First-principles data

TASK predicts that Ga4SnSe7 in Pc (after r2SCAN+rVV10 structural relaxation) has a theoretical minimum direct band gap of 2.88 eV. Experiment gives Ga4SnSe7 (Pc) a band gap of 2.55 eV (monoclinic, single crystal).
revPBE predicts that AsI3 in R-3 (remark: it relaxed far from the starting structure) has a theoretical minimum direct band gap of 2.57 eV.
B3LYP gives spinel MnFe2O4 in Fd-3m (on the r2SCAN+U structure) a theoretical minimum direct band gap of 1.59 eV.
evGW0 predicts that orthorhombic cesium lead bromide in Pnma (after r2SCAN+rVV10 structural relaxation) has a theoretical minimum direct band gap of 3.84 eV.
B3LYP predicts that rock-salt lutetium nitride has a theoretical minimum direct band gap of 2.15 eV. In experiments on it, the smallest direct gap is 1.6 eV (optical interband edge).
TASK predicts that lithium metasilicate (Li2SiO3) in Cmc2_1 (at the r2SCAN geometry) has a theoretical minimum direct band gap of 8.11 eV.
revPBE gives Ba2V4Te3O18 in C2/c (remark: it relaxed far from the starting structure) a theoretical minimum direct band gap of 2.97 eV.
RPBE gives SiI4 in Pa-3 (remark: it relaxed far from the starting structure) a theoretical minimum direct band gap of 2.86 eV.